PBE gives rhombohedral NbNaO3 in R3c, no. 161 (-1.5% [0001] uniaxial strain) a cell volume per atom of 12.2 Å^3/atom. Measurements on unstrained NbNaO3 (R3c) find a volume of 11.93 Å³/atom (84 K, diffraction).
PET-MAD-S 1.6 (machine-learned potential) gives MoTaN2 in C2/m, no. 12 (-0.8% [010] uniaxial strain) an E_strained − E_unstrained of 0.825 meV/atom and a uniaxial stress σ (positive in tension) of -3.062 GPa.
PBEsol gives a 2D sheet of Sb2SeTe2 (ε = +3% along the shortest lattice translation, zero transverse strain) a direction-averaged hole mass mh (harmonic mean) of 0.426 m₀.
revPBE+D3(BJ) predicts that zinc-blende CdTe has a cell volume per atom of 34.2 Å^3/atom. When it is measured, the volume is 34.01 Å³/atom (diffraction).
PBE predicts that TiHfO4 in Pmn21, no. 31 (biaxial ε∥ = +1.5%, (001) plane) has a cell volume per atom of 19.0 Å^3/atom.
PET-OMat-S (machine-learned potential) gives zinc-blende ZnO (+3% [111] uniaxial strain) an E_strained − E_unstrained of 5.851 meV/atom and a uniaxial stress σ (positive in tension) of 5.178 GPa.
r2SCAN+rVV10 predicts that cubic SrTiO3 in Pm-3m (+1% uniaxial strain along [110]) has an effective mass of electrons of 0.60 m₀. As measured, SrTiO3 (Pm-3m) has an electron mass of 1.3 m_e (density-of-states, degenerate n-type, Schottky barrier tunnelling).
rSCAN gives Sc2O2S in P63/mmc, no. 194 (+1.5% [1-100] uniaxial strain) an effective mass of electrons of 0.79 m₀.
PBE predicts that NaCl-type HfC (biaxial ε∥ = -1.6%, (001) plane) has a cell volume per atom of 12.2 Å^3/atom.
PBEsol predicts that Al5Ni2CoPt2 in C2/m, no. 12 (+0.8% [010] uniaxial strain) has a longest Al–X distance (X = first-shell neighbor) of 3.089 Å and an average lateral strain of -0.291 %.
r2SCAN+rVV10 predicts that AlAsNP in P3m1, no. 156 (keeping the AlSbNP lattice) has a calculated minimum direct energy gap of 1.132 eV.
MACE-MPA-0 (machine-learned potential) predicts that SiO2 in P6222, no. 180 has a relative total energy (Cc phase taken as zero) of 11.89 meV/atom.
PBEsol gives a 2D sheet of Al4TeSe2S (uniaxially strained in-plane by +2%, normal to a shortest lattice vector) a direction-averaged hole mass mh (harmonic mean) of 0.232 m₀, an E_strained − E_unstrained of 2.379 meV/atom and a uniaxial stress (tension positive) of 1.285 N/m.
PBE0 gives Mg2ScNbO6 in P4/mmm a calculated minimum direct energy gap of 3.803 eV.
RPBE gives fluorite-type PtAl2 in Fm-3m (+2% biaxial strain in the (001) plane) a minimum optical phonon frequency ω_min at the Γ point (imaginary modes negative) of 213.7 1/cm.
PBE gives Sn3GeSi2N8 in Pm, no. 6 (-1.5% [010] uniaxial strain) a cell volume per atom of 13.7 Å^3/atom.